Calculated properties

| Formula | Symmetry | System | Theory | Result | experimental value |
|---|---|---|---|---|---|
| NiPd3Zn | P4/nmm | - | r²SCAN | density 10.75 g/cm³; cohesive energy 3.95 eV/atom; states at Fermi level 0.44 per eV per atom | - |
| Sr2GeTcO6 | P4/mmm | - | r²SCAN | formation energy -2.42 eV per atom | - |
| CoMnF4 | I41md | - | r²SCAN+U+rVV10 | largest altermagnetic splitting 0.17 eV; mean altermagnetic splitting 0.042 eV; lead of the best altermagnetic order over the best other 7.3 meV per magnetic atom | - |
| ordered Hg0.2Zn0.8Te | I-4 | - | HSEsol | volume 29.0 Å³ per atom | - |
| Cs4EuSi2Te6 | P1 | - | GGA-PBE | magnetic moment 0.54 μB per atom | - |
| UMoIr6 | P4/mmm | - | r²SCAN | density 19.95 g/cm³; energy above competing phases 82 meV/atom; cohesive energy 7.16 eV/atom; states at Fermi level 0.81 per eV per atom | - |
| ordered H3O5K0.75Li0.25S | P1 | - | r²SCAN+rVV10 | density 2.15 g/cm³; energy above competing phases 36 meV/atom; cohesive energy 4.02 eV/atom | - |
| HfCo5 | F-43m | double counting: fixed, kelvin: 600 | PBEsol+DMFT at 600 K with a fixed double counting, paramagnetic | paramagnet's gap by DMFT 0.0 eV; paramagnet's largest lasting local moment along one axis by DMFT 1.4 μB; largest instantaneous local moment along one axis by DMFT 1.80 μB | - |
| Mn3Fe2O2F8 | P42/mnm | - | r²SCAN+U | magnetisation 0.32 T; lead of parallel spins over the best other order -101 meV per magnetic atom | - |
| MgHfH6 | R3 | - | r²SCAN | magnetic moment 0.00 μB per atom | - |
| IrCuB | Fdd2 | - | GGA-PBE | volume 11.9 Å³ per atom | volume 11.74 Å³/atom (diffraction) |
| LiMn2CuAs2 | P4222 | - | r²SCAN | volume 17.0 Å³ per atom | - |